Simulation summary

At the BLYP+D3(BJ) level, zincblende aluminium phosphide (uniaxial [001] strain of +1.5%) shows a volume per atom of 20.6 Å³ per atom.
At the DFT-PBEsol level, Mg14AgSb (P-6m2) (+1% uniaxial strain along [0001]) shows a volume per atom of 21.9 Å³ per atom.
At the PW91 level, TlInSSe (P4/mmm) (+2.4% biaxial strain in the (100) plane) shows a volume per atom of 26.7 Å³ per atom.
According to DFT-r2SCAN, GeSi3 (P3m1) has a volume per atom of 20.8 Å³ per atom.
At the DFT (LDA) level, ordered Sb2Se1.5Te1.5 (C2/m, No. 12) (P = 6 GPa) shows a volume per atom of 26.0 Å³ per atom.
At the DFT-PBE level, GeSb2Se2Te2 (I-4m2, No. 119) shows a volume per atom of 28.9 Å³ per atom.
At the DFT-PBE level, O5TaV (C2/m, No. 12) shows a volume per atom of 16.4 Å³ per atom. In the lab, O5TaV (Pnma) shows a volume of 16.19 Å³/atom (diffraction).
According to CHGNet 0.3.0 (machine-learned potential), CuAu-ordered Ga0.5Al0.5As (P-4m2, No. 115) has a volume per atom of 23.7 Å³ per atom.
According to PET-MAD-S 1.6 (machine-learned potential), AuCuSi4Ti2 (P-4m2, No. 115) has a volume per atom of 14.4 Å³ per atom.
At the DFT-PBEsol level, VMoN2 (P-6m2) shows a volume per atom of 9.1 Å³ per atom.
At the DFT-PBEsol level, Pd2GeSi (Pmc21) (+1.5% biaxial strain in the (001) plane) shows a volume per atom of 15.4 Å³ per atom.
According to MACE-MPA-0 (machine-learned potential), In3Pd (Immm, No. 71) has a volume per atom of 23.4 Å³ per atom.
According to SevenNet-0+D3(BJ) (machine-learned potential), CdMg2O6Zn3 (Cm, No. 8) (uniaxial [010] strain of +1.5%) has a volume per atom of 12.8 Å³ per atom.
According to DFT-PBE, PdAuAgCd (R-3m) (at 5 GPa) has a volume per atom of 17.1 Å³ per atom.
At the PET-OMat-S (machine-learned potential) level, Zr4SiGe3 (Pmm2) shows a volume per atom of 21.4 Å³ per atom.
At the DFT-PBE level, BaPtSi (P213) shows a volume per atom of 25.3 Å³ per atom.